Computed values

crystal & symmetry & case & method & result & experiment \\
\hline
chalcopyrite ZnGeN2 & - & (001)-plane biaxial strain: +1% & r2SCAN meta-GGA & volume 11.5 Å³ per atom & unstrained ZnGeN2 (Pna21): volume = 11.40 Å³/atom (diffraction) \\
tetragonal Cu2InAlS4 & I-42m & -1.5% uniaxial deformation along [001] & r2SCAN+D3(BJ)-ATM & computed band gap E_g 0.92 eV & - \\
A15 Zr3Au & Pm-3n & - & HSE06 hybrid DFT & density of states within about 0.2 eV of the Fermi energy 0.734 states/eV per atom & - \\
hexagonal LiLa2C3O9F & P-6m2 & - & DFT (PBEsol) & low-frequency dielectric constant 22.0 & - \\
trigonal CaSn2Se3 & P-3m1 & - & DFT (PBEsol) & G_VRH 30.44 GPa; Young's modulus (Voigt–Reuss–Hill average) 76.96 GPa; elastic modulus C11 91.16 GPa; elastic modulus C12 28.18 GPa; elastic modulus C13 42.02 GPa & - \\
trigonal Co2GaGe2 & P-3m1 & - & DFT (PBEsol) & computed band gap E_g 0.00 eV & - \\
rhombohedral CdRhF6 & R-3 & - & PET-OMat-S (machine-learned potential) & lowest optical phonon frequency at Γ (imaginary shown as negative) 97.75 cm^-1 & - \\
orthorhombic Pt2SeS & Fmmm & - & GLLB-SC & computed band gap E_g 0.51 eV & - \\
In3GaSeS3 & Pm & -1% biaxial strain in the (001) plane & HISS+SOC & volume 24.9 Å³ per atom & - \\
Ti2N2O & Cmc21 & - & DFT (PBEsol) & volume 16.2 Å³ per atom & - \\
tetragonal Co2AlSi & P4/mmm & - & r2SCAN meta-GGA & density of states within about 0.4 eV of the Fermi energy 0.258 states/eV per atom; spin polarisation in the vicinity of the Fermi level 53.63 %; highest Gamma-point phonon wavenumber of the calculated cell 431.4 cm^-1; maximum spin magnetic moment on a single atom 0.733 μB; CoSi–CoAl mixing energy (Pm-3m endmembers as reference) -82.41 meV per atom & - \\
tetragonal Hf5Pt3 & P-4m2 & - & r2SCAN-L & computed band gap E_g 0.00 eV & - \\